Calculated properties

r²SCAN run on MgCrO4 (C2/m) finished: bulk modulus = 95 GPa
r²SCAN run on rutile-type SiO2 finished: bulk modulus = 310 GPa [expt.: bulk modulus = 302 GPa (stishovite)]
r²SCAN+rVV10 run on Zr2CoCuGe2 (Pmc21) finished: bulk modulus = 150 GPa
r²SCAN+rVV10 run on Nd2PdTe3 (Pnma) finished: bulk modulus = 60 GPa
r²SCAN+rVV10 run on Sm2Te5 (Cmcm) finished: bulk modulus = 50 GPa
r²SCAN+rVV10 run on Sc2Rh3Au3 (P4mm) finished: bulk modulus = 175 GPa
r²SCAN run on SnIrS (P21/c) finished: bulk modulus = 144 GPa
r²SCAN run on Sc6Te2Se (C2/m) finished: bulk modulus = 74 GPa
r²SCAN+U run on spinel CdFe2O4 (Fd-3m) finished: bulk modulus = 170 GPa
r²SCAN run on BaLaGa3O7 (Cmm2) finished: bulk modulus = 105 GPa
r²SCAN run on La5ScIn6 (Immm) finished: bulk modulus = 53 GPa
r²SCAN run on C40 NbSi2 finished: bulk modulus = 184 GPa [expt.: bulk modulus = 191.5 GPa (single crystal, resonant ultrasound spectroscopy)]
r²SCAN+rVV10 run on Hf2In (I4/mcm) finished: bulk modulus = 115 GPa
r²SCAN run on Y2Ge5 (Pmmn) finished: bulk modulus = 80 GPa
r²SCAN run on La4Zn3O9 (Pnma) finished: bulk modulus = 107 GPa
r²SCAN+rVV10 run on Sr2ZnMoO6 (P21/c) finished: bulk modulus = 154 GPa
r²SCAN run on Mg6Ni16Si7 (Fm-3m) finished: bulk modulus = 166 GPa
r²SCAN+rVV10 run on ZrAsSe (Immm) finished: bulk modulus = 104 GPa
r²SCAN run on CuAl7Ti8N16 (P-1) finished: bulk modulus = 269 GPa
r²SCAN run on BiPdSe (P213) finished: bulk modulus = 87 GPa
GGA-PBEsol run on TbTi4N6 (Cmcm) finished: bulk modulus = 241 GPa
r²SCAN run on Heusler Au2ZrIn (Fm-3m) finished: bulk modulus = 138 GPa
r²SCAN run on Sc2MgCu3 (P4/mmm) finished: bulk modulus = 85 GPa
r²SCAN run on Sc3Fe2Si3 (Cmcm) finished: bulk modulus = 110 GPa